Simulation summary

With PBEsol, we obtain for RuAlTa (Pmma, orthorhombic) a ΔHf of -0.30 eV/atom.

Calculations on C26H20N2O4Se4 (C2/c) with rVV10 yield a ΔHf of -0.14 eV/atom.

Calculations on Al₂CoCu₂ (I4/mmm, tetragonal) with PET-OMat-S (machine-learned potential) yield a ΔHf of -0.02 eV/atom.

Calculations on Pd₃PtZr₂Si₄ (P-4m2, tetragonal) with PBEsol yield a ΔHf of -0.83 eV/atom.

Calculations on Zn₄RhSc₅ (P4/mmm, tetragonal) with r2SCAN yield a ΔHf of -0.55 eV/atom.

With PBEsol, we obtain for Ni4Rh5Zn (P4/mmm) a ΔHf of 0.05 eV/atom.

Calculations on manganese monoboride (I4₁/amd, tetragonal) with optPBE-vdW yield a ΔHf of -0.45 eV/atom. When MnB (Pnma) is measured, the formation enthalpy is -75.31 kJ/mol, or -0.3903 eV/atom (298 K).

Calculations on NiMnN₂ (I-42d, tetragonal) with RPA@r2SCAN yield a ΔHf of 0.07 eV/atom.

Calculations on NiAuS₂ (C2/c, monoclinic) with PBEsol yield a ΔHf of -0.26 eV/atom.

With r2SCAN+rVV10, we obtain for GaPt (R-3m, rhombohedral) a ΔHf of -0.55 eV/atom. In experiments on GaPt (P213), the formation enthalpy is -114.6 kJ/mol (298 K, direct synthesis calorimetry).

With LDA, we obtain for Sn₃HfSe₈ (P-3m1, trigonal) (remark: doubtful: it includes the strain energy of another functional's geometry) a ΔHf of -0.52 eV/atom.

Calculations on Mn2SnSe4 (I-42m) with r2SCAN yield a ΔHf of -0.72 eV/atom.

With PET-OMat-S (machine-learned potential), we obtain for Cr₆TiGe₆ (P6/mmm, hexagonal) a ΔHf of -0.14 eV/atom.

With HSE06, we obtain for GaScCuTe₄ (P222, orthorhombic) (remark: doubtful: it includes the strain energy of another functional's geometry) a ΔHf of -0.50 eV/atom.

With PBEsol, we obtain for Rh2CoNiAl4 (R-3m) a ΔHf of -0.82 eV/atom.

Calculations on SnHfS₂Se₂ (P-3m1, trigonal) with r2SCAN+D3(BJ) yield a ΔHf of -1.11 eV/atom.

With r2SCAN, we obtain for IrZrSi (P2₁/m, monoclinic) a ΔHf of -1.16 eV/atom.

Calculations on Sn₄Cu₂Pd (R-3m, rhombohedral) with PBEsol yield a ΔHf of -0.19 eV/atom.

Calculations on PbSi4C (P3m1) with rev-vdW-DF2 yield a ΔHf of 0.28 eV/atom.

Calculations on InAl5B2N8 (P3m1) with r2SCAN yield a ΔHf of -1.07 eV/atom.

Calculations on Li4PtO4 (I4/m) with HSE06 (remark: doubtful: it relaxed to a cell whose proportions differ from the given one's by over 8%) yield a ΔHf of -1.40 eV/atom.

Calculations on TlScS₂O₈ (P-3m1, trigonal) with HSE06 yield a ΔHf of -2.04 eV/atom.

With RPA@r2SCAN, we obtain for Sn₂AlCo₂ (P-3m1, trigonal) a ΔHf of -0.17 eV/atom.

Calculations on Ir₄Ru₅Nb₃ (Pmmm, orthorhombic) with optB86b-vdW yield a ΔHf of -0.37 eV/atom.

Calculations on Zn₂Pb₃Se₂Te₃ (Immm, orthorhombic) with MACE-MPA-0 (machine-learned potential) yield a ΔHf of -0.35 eV/atom.

With PET-OMAD-S (machine-learned potential), we obtain for Al2B2N3As (R3m) a ΔHf of -0.73 eV/atom.

With r2SCAN+SOC, we obtain for SnInTa₄C₂ (P-6m2, hexagonal) a ΔHf of -0.44 eV/atom.

Calculations on Al₃Zr₅C (P6₃/mcm, hexagonal) with r2SCAN yield a ΔHf of -0.59 eV/atom.

Calculations on Zr6NiGe2 (P-62m) with PBEsol yield a ΔHf of -0.62 eV/atom.

With LAK, we obtain for Al₂In₂P₃Sb (Cm, monoclinic) (remark: doubtful: it includes the strain energy of another functional's geometry) a ΔHf of -0.45 eV/atom.

With LDA, we obtain for MnTaNb (P3m1) (remark: doubtful: it includes the strain energy of another functional's geometry) a ΔHf of 0.04 eV/atom.

Calculations on CdSb2 (I4122) with PBEsol yield a ΔHf of 0.03 eV/atom.